First-principles data

| Formula | Symmetry | System | measured | Theory | Remark | Result |
|---|---|---|---|---|---|---|
| Zr2AgCd | P4/mmm | - | - | SOGGA | - | DOS near EF (about ±0.2 eV) 0.936 states/eV per atom; average Fermi velocity 4.245 10⁵ m/s; G_VRH 37.48 GPa; Young's modulus (Voigt–Reuss–Hill average) 100.8 GPa; C11 123.8 GPa; C12 95.10 GPa |
| GaN | R3m | external pressure of 2.5 GPa | GaN (wurtzite, P63mc) at ambient pressure: electronic permittivity 5.35 (high-frequency), refractive index 2.35 (at 1000 nm) | DFT (PBEsol) | - | lowest Γ-point phonon frequency excluding acoustic modes (imaginary reported as negative) 86.78 cm^-1; mean clamped-ion dielectric constant 5.903; zero-frequency electronic refractive index (directional average) 2.430; ne − no 0.016 |
| Gd2Mn2Si5Ge | Amm2 | - | - | PET-OMat-S (machine-learned potential) | - | atomic volume 16.9 A^3/atom |
| ZrRu2Ge | P4/mmm | - | - | DFT (PBEsol) | - | bulk modulus B0 223 GPa |
| Pb4HgS3Se2 | R3m | - | - | DFT (PBEsol) | - | atomic volume 25.6 A^3/atom |
| cubic perovskite RbZnF3 | Pm-3m | - | RbZnF3 (P63/mmc): volume 14.50 Å³/atom (diffraction) | DFT (PBEsol) | - | atomic volume 13.8 A^3/atom |
| YRu2Zn2C | P4/mmm | - | - | SevenNet-0 (machine-learned potential) | - | G_VRH 44.42 GPa; Young's modulus (Voigt–Reuss–Hill average) 121.0 GPa; C11 270.0 GPa; C12 121.7 GPa; C13 91.22 GPa; C33 196.2 GPa |
| Nb2C | P-3m1 | - | NbC0.5 (alloy, orthorhombic): band gap 0 eV (a metal, no gap) | PBEsol+DMFT | - | theoretical electronic band gap 0.00 eV |
| H2AsPZrO6 | P3 | - | - | rVV10 | - | theoretical electronic band gap 4.43 eV |
| MgNb2Ti | P4/mmm | - | - | MACE-MPA-0 (machine-learned potential) | without LO-TO splitting | maximum zone-center phonon frequency (no LO-TO splitting) 254 cm^-1 |
| AgGaSi5 | P4/mmm | - | - | r2SCAN meta-GGA | - | formation energy per atom 0.58 eV atom⁻¹ |
| InAl3AsBi3 | Amm2 | - | - | BEEF-vdW | - | formation energy per atom 0.00 eV atom⁻¹ |
| Fr4AgBr3 | Cmmm | - | - | HSE06 hybrid DFT | without LO-TO splitting | maximum zone-center phonon frequency (no LO-TO splitting) 73 cm^-1 |
| Cd4HgZnTe6 | P3m1 | - | - | r2SCAN meta-GGA | - | lowest Γ-point phonon frequency excluding acoustic modes (imaginary reported as negative) 17.02 cm^-1 |
| Ca2PdCuP2 | P-6m2 | - | - | rVV10 | - | DOS near EF (about ±0.2 eV) 0.265 states/eV per atom |
| RbIn4 | I4/mmm | - | - | r2SCAN meta-GGA | - | atomic volume 31.0 A^3/atom |